First-principles data

r2SCAN meta-GGA gives Pb3SiO5 (#4) a net magnetization of 0.0 μB/atom.
r2SCAN+rVV10 predicts that ordered Sn0.1Ge0.9 (#13) has a calculated VBM–CBM gap of 0.1 eV. Experiment gives Sn0.1Ge0.9 (alloy, Fd-3m) a smallest direct gap of 0.53 eV (film, 59 nm, 82 K, photovoltage spectroscopy).
r2SCAN meta-GGA gives SnAl2In6ZnN10 (#1) a calculated Eg^dir of 0.70 eV.
r2SCAN meta-GGA gives the (11-20) surface of Cr2Si9C9P4 (R3m) (no spin) a surface energy of 2.7 J/m².
r2SCAN meta-GGA predicts that NaAsS2 (#15) has a cell volume per atom of 23 Å3/atom. Experiment gives NaAsS2 (P21/c) a volume of 23.13 Å³/atom (diffraction).
r2SCAN meta-GGA predicts that HfIn4Lu15N20 (#160) has a crystal density of 11.28 g/cm3, an energy above the convex hull of competing phases of 41 meV per atom, a cohesive energy per atom of 6.05 eV/atom and a DOS at the Fermi level of 0.06 per eV per atom.
r2SCAN meta-GGA gives AlHf3 (#221) a net magnetization of 0.0 μB/atom.
r2SCAN meta-GGA gives Zn7Mg3Li10N10 (#31) a net magnetization of 0.0 μB/atom.
r2SCAN meta-GGA predicts that Co3NiTe8 (#10) has a net magnetization of 0.0 μB/atom.
HSE06 hybrid DFT gives VAlO4 (#63) a calculated VBM–CBM gap of 4.9 eV.
r2SCAN meta-GGA gives Hf5ZrC6 (C2/m) an enthalpy of formation of -1.1 eV/atom.
r2SCAN meta-GGA predicts that ordered Hf1.5Zr0.5N(100) (#12) has a vacuum work function of 4.6 eV.